DFT results

As measured, MgSnN2 (alloy, Fm-3m) has a band gap of 2.3 eV. According to HSE, MgSnN2 [Cm] has a calculated electronic band gap of 1.68 eV.

At the DFT-LDA level, TiZnGa2 [C2/m] shows a calculated electronic band gap of 0.00 eV.

According to HSE, Ca2Ag3Au [R-3m] (on the lattice of Ca2Pd3Au) has a calculated electronic band gap of 0.00 eV.

At the r²SCAN level, PdAg7 [No. 225] shows a calculated electronic band gap of 0.00 eV.

According to GGA-PBEsol, Pb3GeS3Se [No. 160] (lattice parameters set to Pb3SnS3Se values) has a calculated electronic band gap of 0.31 eV.

At the HSE level, InGa2PAs2 [No. 44] shows a calculated electronic band gap of 1.09 eV.

According to HSE, LiScPtSn [F-43m] (+3% biaxial strain in the (001) plane) has a calculated electronic band gap of 0.92 eV.

Experiment gives La2O3 (P-3m1) a band gap of 6.0 eV (approximate). At the HISS level, La2O3 [No. 167] shows a calculated electronic band gap of 5.83 eV.

According to HSE, SrZrO2Se [No. 99] has a calculated electronic band gap of 3.32 eV.

At the HSE level, Ti3Mn [No. 71] (at 3 gigapascals) shows a calculated electronic band gap of 0.00 eV.

At the DD-r2SCANH level, AuPSeS [No. 1] shows a calculated electronic band gap of 1.14 eV.

According to DD-r2SCANH, AsSeBr [No. 160] has a calculated electronic band gap of 1.52 eV.

At the GGA-PBEsol level, In2GaP3 [No. 119] (-2.25% (001) biaxial strain, out-of-plane dimension fixed) shows a calculated electronic band gap of 0.98 eV.

According to GW (G0W0 from r2SCAN), MgBe2N2 [P-3m1] has a calculated electronic band gap of 5.95 eV.

At the HISS+SOC level, BaSn2Ge2 [No. 139] shows a calculated electronic band gap of 0.00 eV.

At the HSE12 level, Nb3Ti2Mo4 [P-3m1] (on the lattice of Nb3W2Mo4) shows a calculated electronic band gap of 0.00 eV.

At the r²SCAN level, Na2InSbI6 [No. 146] shows a calculated electronic band gap of 1.42 eV.

At the HSE level, Fr2TlGaCl6 [No. 225] shows a calculated electronic band gap of 3.61 eV.

According to PBEsol+SOC, ordered Pb2PI0.5Br0.5 [No. 10] (lattice parameters set to Ba4P2IBr values) has a calculated electronic band gap of 0.00 eV.

According to HSE, CsYHgBr6 [No. 149] (at 3 gigapascals) has a calculated electronic band gap of 3.05 eV.

According to r2SCAN0, InAlO3 [R3m] (-1.2% biaxial strain in the (11-20) plane) has a calculated electronic band gap of 5.12 eV.

According to PBEsol+D3(BJ), Mg2ZnO3 [No. 139] has a calculated electronic band gap of 2.38 eV.

At the HISS level, Rh3PtGa2 [No. 10] (+3% equibiaxial strain in (001)) shows a calculated electronic band gap of 0.00 eV.

According to HSE, ordered CaS0.5Se0.5 [No. 166] (-1.5% axial strain in the [0001] direction) has a calculated electronic band gap of 3.14 eV.

According to HSE, Mg5HgO6 [P2/m] has a calculated electronic band gap of 2.96 eV.

At the HSE level, Ga2AlB3N2P4 [Cm] (+0.75% biaxial strain in the (001) plane) shows a calculated electronic band gap of 1.06 eV.

At the M08-SO level, ordered Cd0.5Zn0.5In2O4 [No. 160] (+1.6% equibiaxial strain in (0001)) shows a calculated electronic band gap of 4.69 eV.

At the HSE level, BiScSeTe2 [No. 166] shows a calculated electronic band gap of 1.15 eV.

According to B3LYP, SnHg4Se5 [No. 82] has a calculated electronic band gap of 1.46 eV.

According to HISS+SOC, SrPbSO6 [No. 149] (lattice parameters set to CaPbSO6 values) has a calculated electronic band gap of 4.53 eV.

According to optB88-vdW, LaCuAl2Ga [No. 42] has a calculated electronic band gap of 0.00 eV.

According to r2SCAN+D3(BJ), Ti3Se5Te [P3m1] (on the lattice of Zr3Se5Te) has a calculated electronic band gap of 0.00 eV.